Simulation summary

When Ga₃InZn₂O₈ in R3̄m is calculated with LDA (VWN), the calculated Eg^dir is 2.052 eV. When ZrHf2W in P4/mmm (on the lattice of ZrTi2W) is calculated with HSE06, the calculated VBM–CBM gap is 0.00 eV. We ran WC on VPd3 in Pm-3m (+2.25% uniaxial strain along [111]) (remark: not the ground state) and found that its electronic density of states near the Fermi level (within about 0.2 eV) is 1.219 states/eV per atom, its average band velocity magnitude at EF is 2.140 10⁵ m/s, its electron spin polarization in an energy window around EF is 87.47 % and its largest atomic spin magnetic moment is 1.325 μB. We ran r²SCAN on CaZrGeO5 in C2/c (+0.8% biaxial strain in the (001) plane) and found that its a-axis length is 6.896 Å, its b lattice parameter is 9.221 Å, its c lattice constant is 7.441 Å, its ρ is 4.354 g/cm³, its average nearest-neighbor distance is 1.885 Å and its minimum first-shell distance around Ge is 1.755 Å. We ran HSE06 on Co₂Sc₃Mg in P4/mmm and found that its net magnetization is 0.19 μ_B/atom. When Zr₂IClBr₄ in Pm is calculated with r2SCAN+rVV10 (remark: doubtful: it includes the strain energy of another functional's geometry), the mixing energy relative to ZrIBr₂ and ZrClBr₂ in the Ama2 structure is -4.571 meV/atom. We ran PBEsol on WSi₂C₃ in P6₃mc and found that its volume per atom is 11.1 Å^3/atom. We ran Hartree-Fock on GaAgMg₂Te₄ in I4̄2m and found that its calculated VBM–CBM gap is 7.84 eV. We ran HSE06 on barium zinc oxide in Cmcm ((010)-plane biaxial strain: +2%) and found that its volume per atom is 15.9 Å^3/atom. In experiments on unstrained BaZnO2 (P3121), the volume is 17.00 Å³/atom (diffraction). When IrCu in Pm-3m is calculated with LDA, the volume per atom is 12.5 Å^3/atom. We ran r²SCAN on Ga₃Y₆Mg₂Si in I4mm and found that its ρ is 4.733 g/cm³, its average nearest-neighbor distance is 3.096 Å, its a-axis length is 5.138 Å, its c lattice constant is 21.77 Å, its mean bond length at the Ga site for 8-fold coordination is 3.106 Å and its mean bond length at the Si site for 8-fold coordination is 3.094 Å. When L10 AuCu in P4/mmm (+2% uniaxial strain along [110]) is calculated with rVV10+SOC (remark: without LO-TO splitting), the maximum zone-center phonon frequency (no LO-TO splitting) is 185 1/cm.